First-principles data

MgLi2Si (P-43m, #215) was studied in r²SCAN, where its average ion-clamped dielectric constant equals 14.58.
Within r²SCAN, ZnCa2BaS4 (Cmcm, #63) is found to have an average ion-clamped dielectric constant of 4.80.
Zr2CaBaO6 (Imm2, #44) was studied in r²SCAN, where its average ion-clamped dielectric constant equals 4.39.
SnBeCu2Te4 (I-4, #82) was studied in r²SCAN+rVV10 and r²SCAN, where its average ion-clamped dielectric constant equals 13.18.
Within r²SCAN, cristobalite-like germanium diselenide (I-42d, #122) is found to have an average ion-clamped dielectric constant of 6.90, a mean static relative permittivity εs of 9.8, an average polar phonon energy of 22 meV and an average phonon energy ⟨ħω⟩ of 20 meV.
Within r²SCAN+rVV10 and r²SCAN, SnGe2Se3 (P3m1, #156) is found to have an average ion-clamped dielectric constant of 27.51.
Within r²SCAN, Hf3SnO8 (P2) is found to have an average ion-clamped dielectric constant of 4.30, a mean static relative permittivity εs of 17.9, an average polar phonon energy of 77 meV and an average phonon energy ⟨ħω⟩ of 45 meV. When Hf3SnO8 (alloy, Pbcn) is measured, the static permittivity is 13 (dielectric measurement).
Within r²SCAN+rVV10 and r²SCAN, As2Te2Se (R-3m, #166) is found to have an average ion-clamped dielectric constant of 33.92.
Within r²SCAN, BaSbF5 (Pbcm, #57) is found to have an average ion-clamped dielectric constant of 2.50, a mean static relative permittivity εs of 7.6, an average polar phonon energy of 43 meV and an average phonon energy ⟨ħω⟩ of 28 meV.
ordered Hg0.5Cd0.5Te (P-4m2, #115) was studied in r²SCAN+rVV10 and r²SCAN, where its average ion-clamped dielectric constant equals 10.74.
Within r²SCAN, V2Ta2SrO11 (Cm, #8) is found to have an average ion-clamped dielectric constant of 4.18.
Within r²SCAN, zinc sulfate (F-43m, #216) is found to have an average ion-clamped dielectric constant of 1.99.
chalcopyrite CuBSe2 (I-42d, #122) was studied in r²SCAN, where its average ion-clamped dielectric constant equals 8.85.
Bi2GeS4 (R-3m) was studied in r²SCAN+rVV10 and r²SCAN, where its average ion-clamped dielectric constant equals 14.24.
BiMgBa2As (Cmc2_1, #36) was studied in r²SCAN+rVV10 and r²SCAN, where its average ion-clamped dielectric constant equals 9.25.
HgZnSe2 (Pmn21) was studied in r²SCAN, where its average ion-clamped dielectric constant equals 9.10, its mean static relative permittivity εs equals 15.5, its average polar phonon energy equals 18 meV and its average phonon energy ⟨ħω⟩ equals 16 meV.